crystal  space group  observed  functional  calculated E$_{g}$ [eV]
Y$_{3}$InO$_{6}$  No. 206  Y1.5In0.5O3 (alloy, Ia-3): band gap = 4.7 eV (film, UV-vis transmission)  HSE  4.02
arsenopyrite-type RhSb$_{2}$  -  -  r²SCAN  0.06
LaMgB$_{5}$O$_{10}$  No. 14  -  HSE  7.80
LiRhGeO$_{4}$  No. 74  -  HSE  3.75
Zr$_{5}$CuIn$_{3}$  No. 193  -  GGA-PBEsol  0.00
La2O2Te  P-3m1  -  r²SCAN+rVV10  1.46
SrYCuS$_{3}$  No. 62  -  HSE  2.23
hexagonal Al$_{4}$SiC$_{4}$  -  band gap = 2.5 eV (hexagonal wurtzite-type Al4SiC4, phase modulated spectroscopic ellipsometry)  DD-r²SCANH  2.24
MnGe$_{2}$Se$_{4}$  No. 62  -  HSE  1.47
CsNaAg$_{2}$Te$_{2}$  No. 164  -  DD-r²SCANH with spin-orbit coupling  1.65
Cd8TeSe7  F-43m  -  HSE  1.34
Na$_{2}$BeSiO$_{4}$  No. 14  -  HSE  6.53